First-principles data

Within r2SCAN+rVV10, VCl4 (P2/m) is found to have a ρ_calc of 2.77 g/cm³, a decomposition energy ΔEd (compound minus competing phases) of -16 meV per atom and a cohesive energy Ec of 3.50 eV atom⁻¹.

Within PBEsol, harmonic, RhLuGe (P-62m) is found to have a minimum PBEsol ω_opt at Γ (< 0 if imaginary) of 63 1/cm, a highest zone-centre vibrational frequency in PBEsol neglecting LO–TO splitting of 234 1/cm, a min ωph(q) over cell-doubling q (PBEsol, < 0 if imaginary) of 26 1/cm, a GGA-PBEsol frequency of the leading phonon instability (negative, 0 if absent) of 0 1/cm, a maximum phonon frequency (PBEsol) of 258 1/cm and an average phonon frequency (PBEsol) of 148 1/cm.

Within r²SCAN, Bi2Lu4O9 (C2/m) is found to have an atomic volume of 13.9 Å³ per atom.

SiO2 (P-4m2) was studied in HSE06, where its theoretical Eg (direct) equals 7.38 eV. Measurements on SiO2 (P42/mnm) find an optical gap of 8.75 eV (single crystal, 290 K, optical absorption threshold).

Within GGA-PBE, tetragonal Ruddlesden-Popper Hf2Sr3O7 (I4/mmm) is found to have a ρ_calc of 6.73 g/cm³, a decomposition energy ΔEd (compound minus competing phases) of 26 meV per atom and a cohesive energy Ec of 6.50 eV atom⁻¹.

Cs2Se2 (Pbam) was studied in r2SCAN+rVV10, where its ρ_calc equals 4.75 g/cm³, its decomposition energy ΔEd (compound minus competing phases) equals -47 meV per atom and its cohesive energy Ec equals 2.92 eV atom⁻¹.

Within GGA-PBE, Be2B2O5 (C2/c) is found to have an atomic volume of 10.0 Å³ per atom.

TlCsF2 (P2_1/m) was studied in r2SCAN+rVV10, where its theoretical bandgap equals 4.15 eV.